Computed values

- X2-Sc₂SiO₅, (001) biaxial strain, ε = +0.75%: GW (G₀W₀@r2SCAN) calculated bandgap energy 7.12 eV
- CuCN (P6mm): TPSS calculated bandgap energy 1.22 eV
- AuSnBi (C2): HSE03 calculated bandgap energy 0.00 eV
- wurtzite-stannite Cu₂ZnGeS₄ (Pmn2₁), [010] axis strained by +1.6%, remaining dimensions unchanged: HSEsol calculated bandgap energy 1.69 eV [observed: unstrained Cu2ZnGeS4 (wurtz-stannite, Pmn21): band gap 2.25 eV (direct)]
- Zn₂GaMg (Pmma), uniaxial [001] strain of -1%: HSE06 calculated bandgap energy 0.00 eV
- La₂YIn₃S₆ (C2/m): HSE06 calculated bandgap energy 1.96 eV
- K₂BaCd₂S₄ (C2/m): HSE06 calculated bandgap energy 2.77 eV
- L12 Pt3Ga (Pm-3m): r2SCAN calculated bandgap energy 0.00 eV
- LiLa₂RuO₆ (P2₁/c), (001) biaxial strain, ε = +2.4%: WC calculated bandgap energy 0.26 eV
- Cs₂TeO₃ (P321): HSEsol calculated bandgap energy 4.60 eV
- gamma-Ni₂SiO₄: MVS calculated bandgap energy 2.24 eV
- delafossite CuInO2 (R-3m), +1.5% shear strain between [1-100] and [11-20]: HSE06 calculated bandgap energy 1.70 eV
- MoSnPt₃Se₁₀ (P3m1): MS-PBEl calculated bandgap energy 0.00 eV
- AgCu2GaTe4 (I-42m): WC calculated bandgap energy 0.00 eV
- B₈P₆SbAs (Amm2), uniaxial [001] strain of -2.4%: GW (G₀W₀@r2SCAN) calculated bandgap energy 1.49 eV
- thortveitite-type Mg₂As₂O₇ (C2/m), [010] axis strained by +2%, remaining dimensions unchanged: PBEsol calculated bandgap energy 3.07 eV
- Hf3Ga2 (P4/mbm), +3% biaxial strain in the (001) plane, other dimensions held: r2SCAN calculated bandgap energy 0.00 eV
- Sc₂Co₉Ga (P4/mmm): HSE06 calculated bandgap energy 0.00 eV
- FeNi₃ (I4/mmm): HSE03 calculated bandgap energy 0.00 eV
- Fe₂Ni₇ (P6̄2m), +2.4% biaxial strain in (101̄0), no Poisson relaxation: PBEsol calculated bandgap energy 0.00 eV
- Hf₅Hg₄Al (P4/mmm), keeping the Hf₅Zn₄Al lattice: HSE06 calculated bandgap energy 0.00 eV
- AgCuSn (I4/mmm): HSE06 calculated bandgap energy 0.00 eV
- HfCoGa2 (Cmcm), +2% biaxial strain in the (100) plane: HSE06 calculated bandgap energy 0.00 eV
- Bi₂Te₃ (P3̄m1), (0001) biaxial strain, ε = -2%: HSE06+D3 calculated bandgap energy 1.21 eV [observed: unstrained Bi2Te3 (rhombohedral tetradymite, R-3m): band gap 0.15 eV (spectroscopy)]
- Hf₃NbO₈ (P4̄m2), (001) biaxial strain, ε = -0.75%: r2SCAN calculated bandgap energy 0.00 eV
- MgCd₃SeSTe₂ (Cm): GW (G₀W₀@r2SCAN) calculated bandgap energy 1.96 eV
- PdNiCuSn (Pmmm), +3.6% shear strain between [001] and [010]: r2SCAN calculated bandgap energy 0.00 eV
- CdCrSi₄O₁₀ (P4/ncc), keeping the MgCrSi₄O₁₀ lattice: HSE06 calculated bandgap energy 3.71 eV
- Y₃ScBi₄O₁₂ (Pm): r2SCANh calculated bandgap energy 3.38 eV
- Mg₃STe₂ (P3m1): PBEsol calculated bandgap energy 1.56 eV
- Cs₂CuIrCl₆ (Fm3̄m): HSE03 calculated bandgap energy 1.73 eV
- Pt₇Cu (Fm3̄m), (001) biaxial strain, ε = +3%: optB88-vdW calculated bandgap energy 0.00 eV